DFT results

orthorhombic Co-Fe compound CoFe [Cmmm] / DFT-PBEsol / volume: 11 Å³ per atom [measured: CoFe (Pm-3m): volume 11.66 Å³/atom (diffraction)]
D019 Ti3Ga, +0.75% [11-20] uniaxial strain / r²SCAN+rVV10 / energy relative to the unstrained cell: 0.335 meV/atom / uniaxial stress, positive in tension: 0.963 GPa
monoclinic magnesium bismuth vanadium oxide (MgBiVO5) [P2_1/c] / DFT-PBEsol (remark: doubtful) / mean electron mass: 3.32 electron masses
orthorhombic hafnium zirconium oxide (HfZrO4) [Pmmn] / DFT-PBE / mean electron mass: 0.92 electron masses
trigonal tin platinum selenide (Sn2PtSe6) [P-3m1] / rev-vdW-DF2 / calculated band gap: 0.0 eV
RuCoNi2Si8 [P4mm], -1.5% biaxial strain in the (100) plane / PET-OMat-S (machine-learned potential) / energy relative to the unstrained cell: 4.018 meV/atom / mean in-plane stress, positive in tension: -3.237 GPa
α-Ti [P63/mmc], -2.4% biaxial strain in the (10-10) plane, other dimensions held / rev-vdW-DF2 / density of states within about 0.2 eV of the Fermi level: 1.014 states/eV per atom / mean Fermi velocity: 2.681 10⁵ m/s
Sc3Ga2N5 [I4/mmm], +2.4% biaxial strain in the (001) plane, other dimensions held / PET-OMat-S+D3(BJ) (machine-learned potential) / energy relative to the unstrained cell: 16.82 meV/atom / mean in-plane stress, positive in tension: 9.727 GPa
trigonal magnesium zinc selenide (MgZnSe2) [P3m1], -0.8% equibiaxial strain in (0001) / DFT-PBEsol (remark: without LO-TO splitting) / top optical phonon: 295 cm⁻¹
InGaPSb [P3m1], +2% biaxial strain in the (0001) plane / PET-MAD-S 1.6 (machine-learned potential) (remark: without LO-TO splitting) / top optical phonon: 303 cm⁻¹
VNiSi [F-43m] / SevenNet-l3i5 (machine-learned potential) / lowest optical phonon at the zone centre (negative if imaginary): 283.0 cm⁻¹
trigonal indium gallium arsenide (InGa7As8) [P3m1] / DFT (LDA) (remark: doubtful: the gap is so narrow that the bands may be crossed or inverted) / calculated band gap: 0.1 eV
rhombohedral indium gallium oxide (InGaO3) [R3c], +1.5% equibiaxial strain in (0001) / DFT-PBEsol / calculated smallest direct gap: 1.586 eV [measured: unstrained InGaO3 (β-Ga2O3 type, C2/m): band gap 3.3 eV (approximate)]
trigonal magnesium zinc oxide (MgZnO2) [P3m1] / GW (G0W0 from PBE) / calculated smallest direct gap: 3.565 eV [measured: MgZnO2 (alloy, P63mc): band gap 4.5 eV (film)]
KYCd2Cl8 [Cm] / DFT-PBEsol / hole mass (harmonic mean over directions): 3.687 m_e
trigonal Sr-Mg-Bi compound SrMg2Bi2 [P-3m1] / DFT (LDA) / energy of formation: -0.7 eV per atom
Hf4CN3 [Pm-3m] / LDA (VWN) / density of states within about 0.2 eV of the Fermi level: 0.274 states/eV per atom
Al4PAsSb2 [Pm] / PET-OMat-S (machine-learned potential) / bulk modulus: 59 GPa
trigonal Nb3CO2 [P-3m1] / DFT-PBEsol / density: 8.159 g/cm³ / mean distance to the nearest neighbour: 2.197 Å / lattice constant a: 2.941 Å / lattice constant c: 17.53 Å / mean distance from the O site to its 6 nearest neighbours: 2.291 Å
rhombohedral SnGeTe2 [R-3m], +2% strain along the [11-20] axis, no transverse cell relaxation / DFT-PBEsol (remark: doubtful: the gap is so narrow that the bands may be crossed or inverted) / calculated smallest direct gap: 0.133 eV
shandite Co3InSnS2 / DFT-PBEsol / energy of formation: -0.5 eV per atom
orthorhombic strontium tin titanium oxide (Sr3SnTi2O9) [Cmmm] / DFT-PBEsol / calculated band gap: 2.4 eV
rhombohedral Cd2Zn3S4Te [R3m] / PET-OMat-S (machine-learned potential) / energy of formation: -0.6 eV per atom
trigonal Al2NP [P3m1] / RPBE / energy of formation: -0.6 eV per atom
tetragonal Ag-In compound AgIn [P4/mmm] / DFT-PBE / density: 8.681 g/cm³ / mean distance to the nearest neighbour: 3.090 Å / lattice constant a: 3.158 Å / lattice constant c: 4.271 Å / mean distance from the Ag site to its 12 nearest neighbours: 3.113 Å
trigonal cadmium zinc sulfide (CdZn3S4) [P3m1] / MACE-MPA-0 (machine-learned potential) / volume: 22 Å³ per atom
orthorhombic scandium vanadium silicide (ScVSi2) [Pmma], under 2.5 GPa / PW91 / density of states within about 0.2 eV of the Fermi level: 0.877 states/eV per atom
tetragonal vanadium tantalum carbide (VTaC2) [P4/mmm] / LDA+SOC / density of states within about 0.2 eV of the Fermi level: 0.513 states/eV per atom / mean Fermi velocity: 5.079 10⁵ m/s
hexagonal yttrium niobium carbide (YNb3C3) [P-6m2], -1.5% equibiaxial strain in (0001) / DFT-PBE / lattice constant a: 3.424 Å / lattice constant c: 11.04 Å / density: 5.982 g/cm³ / mean distance to the nearest neighbour: 2.114 Å / shortest distance from Nb to its first shell of neighbours: 1.977 Å / longest distance from Nb to its first shell of neighbours: 2.396 Å
MoCoNiSi6 [Imm2] / PET-OMat-S (machine-learned potential) / shear modulus (Hill average): 54.26 GPa / Young's modulus (Hill average): 145.2 GPa
tetragonal potassium lanthanum niobium oxide (KLaNb2O6) [P4/mmm] / MACE-MPA-0 (machine-learned potential) / elastic constant C44: 46.54 GPa
monoclinic gallium aluminum antimonide (GaAlSb2) [Cm], under +1.12% shear between [100] and [010] / DFT-PBE / density of states within about 0.2 eV of the Fermi level: 0.398 states/eV per atom / mean Fermi velocity: 9.210 10⁵ m/s / energy relative to the unstrained cell: 0.420 meV/atom / shear stress: 0.466 GPa